Calculated properties

Nb3TaO8 in Cmmm, no. 65, -1% uniaxial strain along [001] by DFT (PBEsol) => density of states within about 0.4 eV of the Fermi level 0.432 states/eV per atom, energy relative to the unstrained cell 1.003 meV/atom, uniaxial stress, positive in tension -2.549 GPa
CsVW2O9 in Cccm by PBE+U => formation energy -2.3 eV per atom
Al2TiBi3O9 in P4/mmm, no. 123, at 8 GPa by DFT-LDA => volume 11 Å³ per atom
Al2Ti in Cmmm, no. 65, -0.75% biaxial strain in the (001) plane by DFT (PBEsol) => density of states within about 0.2 eV of the Fermi level 0.425 states/eV per atom, energy relative to the unstrained cell 1.384 meV/atom, mean in-plane stress, positive in tension -1.772 GPa
AlGaCo2 in P4/mmm, no. 123, +1.6% biaxial strain in the (100) plane by PET-MAD-S 1.6 (machine-learned potential) => volume 12 Å³ per atom
wurtzite CdS in P6_3mc, no. 186 by PBE+D4 => theoretical band gap 1.2 eV [expt.: band gap = 2.42 eV (wurtzite, at Γ)]
GaS, 2D sheet, +2.4% biaxial strain in its plane by PBE0 => theoretical smallest direct gap 3.342 eV
Ni4PtFe5 in P4/mmm, no. 123 by DFT (PBE) => net magnetic moment 1.6 μB per atom
PdTiSi2 in P2_1/m, no. 11, -0.8% biaxial strain in the (100) plane by DFT (PBE) => volume 15 Å³ per atom
CuPt-ordered GaAlAs2 in R3m by DFT-LDA => volume 22 Å³ per atom
alpha-BeCl2 in Ibam, +2% biaxial strain in the (100) plane by r²SCAN+D3(BJ) => lattice constant b 9.929 Å, lattice constant c 5.307 Å, density 1.972 g/cm³, mean distance to the nearest neighbour 2.034 Å, shortest distance from Be to its first shell of neighbours 2.034 Å, longest distance from Be to its first shell of neighbours 2.034 Å [expt.: BeCl2 (Ibam): a = 5.285, b = 9.807, c = 5.227 Å (diffraction, on the paper's own axes); unstrained BeCl2 (α' (metastable, orthorhombic body-centred, SiS2 type), Ibam): density = 1.89 g/cm³ (X-ray)]
PdTeSe in P3m1, no. 156, +1% biaxial strain in the (11-20) plane by r2SCAN meta-GGA => density of states within about 0.2 eV of the Fermi level 0.465 states/eV per atom
CrSb in Cmcm, no. 63 by MS2 => net magnetic moment 1.4 μB per atom
L12 Ni3Ge in Pm-3m, at 2 GPa by DFT (PBEsol) => mean Fermi velocity 1.637 10⁵ m/s
Zn2MgS3 in P3m1, no. 156 by MACE-MPA-0 (machine-learned potential) => elastic constant C44 20.72 GPa
Al3Ga5Se6S2 in P3m1, no. 156 by SevenNet-0+D3(BJ) (machine-learned potential) => volume 24 Å³ per atom
TiOS in Cmmm, no. 65 by DFT (PBEsol) => formation energy -2.2 eV per atom
MgCd2ZnO4 in Cm, at 5 GPa by PET-OMAD-S (machine-learned potential) => volume 13 Å³ per atom
SiC in R-3m, no. 166, +1.6% uniaxial strain along [11-20] by AM05 => theoretical smallest direct gap 1.753 eV [expt.: unstrained SiC (cubic, F-43m): smallest direct gap = 6.0 eV (300 K)]
Ag4SeTe in Pc, no. 7 by HSE06@PBE => theoretical smallest direct gap 0.513 eV
Sn4Cu3Au4Pd in C2/m, no. 12 by PET-OMAD-S (machine-learned potential) => formation energy -0.2 eV per atom
MoWN2 in Pmm2, no. 25, +1% biaxial strain in the (001) plane by DFT (PBEsol) => density of states within about 0.2 eV of the Fermi level 0.517 states/eV per atom, mean Fermi velocity 5.505 10⁵ m/s, energy relative to the unstrained cell 4.858 meV/atom, mean in-plane stress, positive in tension 7.909 GPa
NbAlO4 in I-4m2, no. 119 by DFT (PBEsol) => formation energy -2.9 eV per atom
TaP in P-6m2 by PW91 => theoretical band gap 0.0 eV [expt.: TaP (I41md): band gap = 0 eV (metallic, no gap)]
Ga2AlAs3 in Imm2, +0.8% uniaxial strain along [010] by PET-OMat-S (machine-learned potential) => volume 24 Å³ per atom
PbGeO2 in Cmc2_1, no. 36 by HSE06@PBE => theoretical smallest direct gap 2.562 eV
PtNiSi2 in P4mm, +3% uniaxial strain along [100] by DFT (PBEsol) => density of states within about 0.2 eV of the Fermi level 0.272 states/eV per atom, mean Fermi velocity 5.523 10⁵ m/s, energy relative to the unstrained cell 2.194 meV/atom, uniaxial stress, positive in tension 1.991 GPa
GaSiTaO6 in P42nm, at 7.5 GPa by DFT (PBE) => mean electron effective mass 0.88 electron masses
InRbSiO4 in P6_3, no. 173 by DFT (PBE) => volume 18 Å³ per atom
SiGe3O8 in Immm, no. 71, -3% biaxial strain in the (001) plane by GLLB-SC => hole mass (harmonic mean over directions) 1.442 m_e
MgAs2O6 in P4_2/mnm, no. 136 by DFT (PBEsol) (remark: doubtful) => static dielectric constant 15
In2SrBaO5 in Cc, no. 9, +1.5% uniaxial strain along [100] by DFT (PBE) (remark: doubtful) => hole mass (harmonic mean over directions) 0.759 m_e